rhombohedral Mg$_{2}$AgO$_{6}$Cl (space group R3, rhombohedral); HSE03; theoretical energy band gap 0.00 eV
orthorhombic TiSe (space group Pnma, orthorhombic); HSE06 hybrid DFT; theoretical energy band gap 0.00 eV
tetragonal CaPdCuGa$_{2}$ (space group I$\bar{4}$m2, tetragonal), at 10 GPa; HSE06 hybrid DFT; theoretical energy band gap 0.00 eV
rhombohedral AgGaSe$_{2}$ (space group R$\bar{3}$m, rhombohedral); HSE06 hybrid DFT; theoretical energy band gap 0.84 eV [expt.: AgGaSe2 (I-42d): band gap 1.83 eV]
hexagonal Hf$_{6}$CoGa$_{2}$ (space group P$\bar{6}$2m, hexagonal), at 16 GPa; rSCAN; theoretical energy band gap 0.00 eV
monoclinic Cd$_{3}$Hg$_{3}$Se$_{5}$Te (space group C2/m, monoclinic); BLYP; theoretical energy band gap 0.00 eV
In2Ga2SSe5 (space group Cm); HSE06+D3(BJ); theoretical energy band gap 1.05 eV
monoclinic CsNa$_{2}$TaSe$_{3}$S (space group Cm, monoclinic); HSE06 hybrid DFT; theoretical energy band gap 2.97 eV
monoclinic Sr$_{3}$Zn$_{4}$Si$_{2}$ (space group C2/m, monoclinic); HSE06 hybrid DFT; theoretical energy band gap 0.00 eV
rhombohedral In$_{5}$N$_{4}$As (space group R3m, rhombohedral); HSE06 hybrid DFT; theoretical energy band gap 0.00 eV
monoclinic C$_{2}$As$_{2}$F$_{12}$N$_{2}$Te$_{4}$ (space group P2$_{1}$/c, monoclinic), at 1 GPa; HSE06+D3(BJ); theoretical energy band gap 2.05 eV
monoclinic MnFeCo$_{2}$Pd$_{6}$ (space group P2$_{1}$/m, monoclinic); HSE06 hybrid DFT; theoretical energy band gap 0.00 eV
monoclinic TaMo$_{2}$S$_{3}$Se$_{3}$ (space group Cm, monoclinic), (001) in-plane biaxial strain of +0.5%; rev-vdW-DF2; theoretical energy band gap 0.00 eV
cubic Pt$_{6}$GaSn (space group Fm$\bar{3}$m, cubic); OFR2; theoretical energy band gap 0.00 eV
NaLaSn2O6 (space group P4/mmm); SCAN; theoretical energy band gap 2.31 eV
tetragonal Ti$_{4}$NbN$_{5}$ (space group I4/mmm, tetragonal), at the lattice parameters of Ti$_{4}$CrN$_{5}$; HSE06 hybrid DFT; theoretical energy band gap 0.00 eV
rhombohedral Mo$_{2}$SnC (space group R3m, rhombohedral); HSE06 hybrid DFT; theoretical energy band gap 0.00 eV
orthorhombic Pd$_{3}$S (space group Cmcm, orthorhombic), -3% strain applied along the [100] axis; HSE06 hybrid DFT; theoretical energy band gap 0.00 eV
trigonal ordered Mg$_{0.25}$Zn$_{0.75}$S (space group P3m1, trigonal); r²SCAN+D4; theoretical energy band gap 2.92 eV [expt.: Mg0.25Zn0.75S (alloy, P63mc): band gap 3.95 eV (film, 300 K, optical transmission)]
rhombohedral B$_{3}$Al$_{5}$As$_{3}$Bi$_{5}$ (space group R3m, rhombohedral), at the lattice parameters of B$_{3}$Al$_{5}$As$_{3}$Sb$_{5}$; DFT (PBEsol); theoretical energy band gap 0.00 eV
SnS$_{2}$, nanosheet; LDA (VWN); theoretical energy band gap 1.46 eV
rock-salt KBr (space group Fm$\bar{3}$m, cubic), -3% strain applied along the [111] axis; HSE06 hybrid DFT; theoretical energy band gap 5.50 eV [expt.: unstrained KBr (rock-salt, Fm-3m): band gap 7.5 eV (approximate)]
tetragonal ordered CoGa$_{0.8}$Al$_{0.2}$ (space group P4/mmm, tetragonal), under uniaxial strain of +1.5% in the [110] direction, other dimensions fixed; MS-B86bl; theoretical energy band gap 0.00 eV
tetragonal SnMn$_{4}$Se$_{2}$Te$_{3}$ (space group I$\bar{4}$m2, tetragonal); HSE06 hybrid DFT; theoretical energy band gap 0.96 eV